Crystal & Symmetry & Case & lab value & Theory & Remark & Calculated band gap [eV] \\
\hline
trigonal Cu₃NiPt₂ & P3̄m1 & - & - & DFT-r2SCAN & - & 0.00 \\
rock-salt SrTe & - & -0.8% (001) biaxial strain & unstrained SrTe (Fm-3m): smallest direct gap = 3.6 eV (optical spectroscopy) & GW (G0W0 from PBE) & - & 2.64 \\
cubic HfCaO₃ & Pm3̄m & fixed CaTiO₃ cell & - & GW (G0W0 from PBE) & doubtful: the k-points may have missed a band edge, or a crossing of bands & 5.86 \\
rhombohedral Nb₂Ti₃N₅ & R3̄m & +3.6% shear, axes [112̄0] and [0001] & - & DFT (LDA) & - & 0.00 \\
Ag2S & Fm-3m & at 4 GPa & Ag2S (P21/c) at ambient pressure: band gap = 1.1 eV & DFT-PBE & - & 0.00 \\
rhombohedral LiF₂H & R3̄m & - & - & DFT-HSE06 & - & 10.32 \\
orthorhombic WSnO₅ & Pmma & -2.4% biaxial strain in (001), no Poisson relaxation & - & DFT-PBE & - & 0.00 \\
SiO2 & P6222 & -1.5% biaxial strain in the (10-10) plane & unstrained SiO2 (hexagonal, P3121): band gap = 8.9 eV (direct) & DFT-PBEsol & - & 5.56 \\